Simulation summary

[PET-MAD-S 1.6 (machine-learned potential)] TaTe4 (space group P4/mcc), -1.2% biaxial strain parallel to (001): strain energy = 2.266 meV atom⁻¹, average in-plane stress (tensile positive) = -1.023 GPa
[PBE+U] V4Tl3O8 (space group Pmmn): lattice parameter a = 3.126 Å, b-axis length = 14.16 Å, unit cell dimension c = 10.14 Å
[PBE+D3(BJ)] W3MoS7Se (space group P3m1), -0.5% uniaxial deformation along [1-100]: lattice parameter a = 3.156 Å, unit cell dimension c = 24.42 Å, theoretical density = 7.473 g/cm3, avg. NN distance rNN = 2.412 Å, smallest first-neighbour distance of sulfur = 2.390 Å, distance from S to its farthest first-shell neighbor = 2.410 Å
[DFT (LDA)] AgBiCl4, sheet: conduction band minimum below the vacuum level = 4.81 eV
[DFT-PBEsol] HfRhGe (space group P-62m), -2% biaxial strain parallel to (0001) (remark: doubtful): strain energy = 9.283 meV atom⁻¹
[SCAN] YGaN2 (space group P3m1) (remark: doubtful: it includes the strain energy of another functional's geometry): formation energy = -0.97 eV/atom
[DFT-PBEsol] Pb2HfTiO6 (space group P4/mmm): harmonic mean of the directional hole effective masses = 0.426 m_e
[SevenNet-l3i5 (machine-learned potential)] rock-salt YS (space group Fm-3m): longitudinal wave velocity of the polycrystalline aggregate = 5.352 km/s, transverse acoustic velocity vT in polycrystalline form = 2.511 km/s, Debye temperature from elastic wave velocities = 303.7 K; vs measured: longitudinal speed of sound = 5.79 km/s (from the elastic constants, on a single crystal), transverse speed of sound = 3.181 km/s (single crystal, isotropic average of ultrasonic single-crystal elastic constants), Debye temperature = 358 K (single crystal, calorimetric, low-temperature specific heat)
[SevenNet-0 (machine-learned potential)] KRbAl2Ge2O8 (space group P3), +1% biaxial strain in the (0001) plane: strain energy = 1.071 meV atom⁻¹, average in-plane stress (tensile positive) = 1.039 GPa
[DFT-PBE] Na2Ca6BiSbO12 (space group R-3): formation energy = -2.23 eV/atom
[SevenNet-l3i5 (machine-learned potential)] NbMoS3Se, sheet, +1% biaxial strain in its plane: strain energy = 2.473 meV atom⁻¹, avg. in-plane σ2D (tension > 0) = 1.249 N/m
[SevenNet-0 (machine-learned potential)] RbKAl2H8 (space group Cmmm) (remark: doubtful): bulk elastic modulus = 29 GPa
[DFT-PBEsol] Sr2ZrTiO6 (space group Fm-3m): relative energy vs. the P4/mmm polymorph = -14.80 meV atom⁻¹
[PBEsol+D3(BJ)] β-Si3N4, ε = +3% along [0001], all other strain components zero: computed smallest direct gap = 3.784 eV; vs measured: unstrained Si3N4 (c (cubic), Fd-3m): band gap = 4.8 eV
[DFT-PBEsol] LiNbO2 (space group P63/mmc), +2% (11-20) biaxial strain, out-of-plane dimension fixed: harmonic mean of the directional hole effective masses = 0.653 m_e, strain energy = 7.994 meV atom⁻¹, average in-plane stress (tensile positive) = 7.098 GPa
[DFT-PBEsol] cubic Laves phase MgCu2, -2.25% biaxial strain parallel to (111): atomic volume = 13.5 Å^3/atom; vs measured: unstrained MgCu2 (Fd-3m): volume = 14.42 Å³/atom (diffraction)
[DFT (r2SCAN)] InGa2As3 (space group Imm2): lowest q = 0 optical phonon frequency ν_opt (minus sign if imaginary) = 63.38 1/cm
[DFT-PBEsol] HfZr2S6 (space group Immm): atomic volume = 19.6 Å^3/atom
[DFT-PBEsol] RuNiCo2 (space group P4/mmm): magnetic moment = 0.87 μ_B/atom
[AM05] SnSiO4 (space group P21), +1.2% uniaxial deformation along [100]: electron effective mass m* = 0.56 m_e
[DFT-PBE] Fe4Ta2O9 (space group P-3c1), -0.75% biaxial strain parallel to (0001): atomic volume = 11.2 Å^3/atom
[DFT-PBE] HfTi4N5 (space group Immm), at a pressure of 12 GPa: atomic volume = 9.7 Å^3/atom
[AM05] CaCl2 (space group Fm-3m), +3% biaxial strain parallel to (001): strain energy = 12.20 meV atom⁻¹, average in-plane stress (tensile positive) = 2.639 GPa
[DFT-PBE] Mo4AlSe8 (space group F-43m), initially of Imm2 symmetry (remark: doubtful: the cell's symmetry or starting geometry may have kept it from a lower structure): atomic volume = 20.9 Å^3/atom
[HSE06@PBE] hexagonal BaBr2 (space group P-62m): computed smallest direct gap = 4.885 eV
[GFN1-xTB (tight binding)] SiGe (space group R3m), -2% biaxial strain parallel to (11-20): strain energy = 8.844 meV atom⁻¹, average in-plane stress (tensile positive) = -3.043 GPa
[GFN1-xTB (tight binding)] rhombohedral graphite (C) (space group R-3m): lowest q = 0 optical phonon frequency ν_opt (minus sign if imaginary) = 764.1 1/cm
[DFT (r2SCAN)] TiReS4 (space group P-6m2), in the unit cell of WReS4: mean density of states in a window of roughly ±0.2 eV centred on EF = 0.544 states/eV per atom, spin polarisation in the vicinity of the Fermi level = 60.15 %, highest spin moment of any atom = 0.610 Bohr magnetons
[DFT (LDA)] alpha-GaAsO4 (space group P3121), +1.5% biaxial strain in the (11-20) plane: computed band gap = 2.86 eV
[DFT-PBEsol] full-Heusler TiFe2Sn, -0.8% biaxial strain parallel to (001): atomic volume = 13.2 Å^3/atom; vs measured: unstrained TiFe2Sn (Fm-3m): volume = 14.01 Å³/atom (diffraction)
[DFT-PBE] Co3Ni5B4 (space group Amm2): atomic volume = 8.7 Å^3/atom
[DFT-PBE] tetragonal SrTiO3 (space group I4/mcm): atomic volume = 12.2 Å^3/atom; vs measured: volume = 11.84 Å³/atom (diffraction)